Calculated properties

Crystal	Symmetry	System	Functional	Remark	Result	measured
TiVO4	#65	-	DFT (PBE)	-	lattice parameter a 6.518 angstrom; lattice parameter b 6.578 angstrom; c-axis length 2.906 angstrom; density 4.340 g/cm^3; avg. NN distance rNN 1.937 angstrom	-
Na3Cr3GeO8	P2/m	-2% uniaxial strain along [010]	DFT (PBEsol)	-	hole effective mass (harmonic mean over directions) 3.226 m0; highest spin moment of any atom 2.719 μB; E_strain 3.999 meV atom⁻¹; uniaxial stress (+ tensile, − compressive) -5.799 GPa	-
B1 YN	-	[110] axis strained uniaxially by -0.8%	B3LYP	-	calculated band gap 1.6 eV	unstrained YN (Fm-3m): band gap 1.5 eV
CsAu3Se2	P-3m1	-	MACE-MPA-0 (machine-learned potential)	-	C44 4.89 GPa; isotropic Poisson ratio (VRH) 0.314; speed of sound (longitudinal, polycrystalline) 1.253 km s⁻¹; transverse sound velocity vt of the polycrystalline aggregate 0.653 km s⁻¹; elastic Debye temperature θD 67.17 K	-
ZrHf2C2N	#156	lattice fixed to that of TiHf2C2N	DFT (PBEsol)	-	calculated band gap 0.0 eV	-
InS	#225	-	PET-OMat-S (machine-learned potential)	-	GH 17.93 GPa; isotropic Young's modulus in the Voigt–Reuss–Hill (VRH) scheme 48.32 GPa; isotropic Poisson ratio (VRH) 0.347; speed of sound (longitudinal, polycrystalline) 3.804 km s⁻¹; transverse sound velocity vt of the polycrystalline aggregate 1.841 km s⁻¹; elastic Debye temperature θD 216.4 K	-
YGa2Al3N6	P3m1	+3% biaxial strain in the (11-20) plane	GLLB-SC	-	calculated band gap 3.2 eV	-
PbBi	#123	(110) biaxial strain, ε = -2%	SCAN	-	DOS near EF (about ±0.2 eV) 0.504 states/eV per atom; avg. Fermi velocity vF 11.07 10⁵ m/s	-
Ag2TaSbO6	#148	[1-100]–[0001] shear strain: +3.6%	DFT (PBE)	doubtful	effective mass of electrons 0.29 m0	-
ordered Sn0.5Ge0.25Si0.25O2	#35	-	DFT (PBE)	-	effective mass of electrons 0.22 m0	-
HfGeO4	#115	lattice fixed to that of HfZrO4	DFT (PBEsol)	-	avg. NN distance rNN 1.995 angstrom; average distance from the Ge site to its 4 nearest neighbors 1.981 angstrom	-
Sc3Al2N5	R-3m	-4.5% biaxial strain in the (0001) plane, other dimensions held	PET-OMat-S (machine-learned potential)	-	E_strain 78.45 meV atom⁻¹; mean biaxial stress (tension positive) -29.81 GPa	-
Sr2ZrNbO6	#123	at 8 GPa	LAK	-	DOS near EF (about ±0.2 eV) 0.221 states/eV per atom	-
pyrite-type MgF2	-	at 5 GPa	DFT (PBEsol)	-	calculated lowest direct bandgap 7.157 eV	MgF2 (P42/mnm) at ambient pressure: optical gap 11.8 eV (single crystal, approximate one-photon absorption edge)
Au	#225	-	DFT-LDA	-	DOS near EF (about ±0.2 eV) 0.272 states/eV per atom; avg. Fermi velocity vF 13.87 10⁵ m/s; GH 24.33 GPa; isotropic Young's modulus in the Voigt–Reuss–Hill (VRH) scheme 70.03 GPa; C11 201.9 GPa; C12 187.8 GPa	shear modulus 28 GPa (hard), Young's modulus 77 GPa (298 K, commercial purity), C11 186 GPa (fcc), C12 163 GPa (fcc, 298 K)
CaTiO3	#160	lattice fixed to that of SrTiO3	PET-OMat-S (machine-learned potential)	without LO-TO splitting	ω_max(Γ) 589 1/cm	-
TmCoSi	#62	-	DFT (PBE)	-	lattice parameter a 6.749 angstrom; lattice parameter b 4.126 angstrom; c-axis length 6.967 angstrom	-
Pb3Sn2S2Se3	#160	(001) biaxial strain, ε = +3%	DFT (PBE)	-	average volume per atom 29 A^3/atom	-
ScCu3Se3	#148	(0001) biaxial strain, ε = +3%	vdW-DF-cx	-	average volume per atom 19 A^3/atom	-
TiPdSi2	#11	(100) biaxial strain, ε = -0.8%	DFT (PBE)	-	lattice parameter a 4.959 angstrom; lattice parameter b 3.516 angstrom; c-axis length 6.925 angstrom; density 5.803 g/cm^3; avg. NN distance rNN 2.439 angstrom; min. Ti–1NN distance 2.597 angstrom	-
KFeTe2	C2/c	-1.5% biaxial strain in the (010) plane	DFT (PBE)	-	calculated lowest direct bandgap 0.401 eV	-
Sr2CrHfO6	Fm-3m	-	SevenNet-0 (machine-learned potential)	-	lowest optical phonon frequency at Γ (imaginary shown as negative) -108.6 1/cm	-
Cd4MnSe5	#160	at 4 GPa	DFT (r2SCAN)	-	magnetic moment 0.5 μ_B/atom	-
stannite-type Cu2ZnSnS4	-	[001] axis strained uniaxially by +1.6%	DFT (PBEsol)	-	average volume per atom 20 A^3/atom	unstrained Cu2ZnSnS4 (I-4): volume 20.02 Å³/atom (293 K, diffraction)